Computed values

Ag2 Te1 (F-43m), at 1 GPa by GGA-PBE => cell volume per atom 24.0 Å3/atom; vs expt.: Ag2 Te1 (P21/c) at ambient pressure: volume = 22.58 Å³/atom (295 K, diffraction)
S5 V2 (I4/mmm) by GGA-PBE => density 2.111 g/cm^3, nearest-neighbor distance averaged over all atoms 2.209 angstrom, unit-cell edge length a 6.147 angstrom, c lattice constant 10.92 angstrom, closest interatomic contact involving vanadium 2.157 angstrom; vs expt.: S5 V2 (phase not stated): density = 3 g/cm³ (specific gravity)
K2SiO3 (Cmc21) by GGA-PBE => cell volume per atom 17.1 Å3/atom; vs expt.: K2SiO3 (P21/c): volume = 16.80 Å³/atom (diffraction)
Al1 In3 N4 (Pm) by GGA-PBEsol => cell volume per atom 14.1 Å3/atom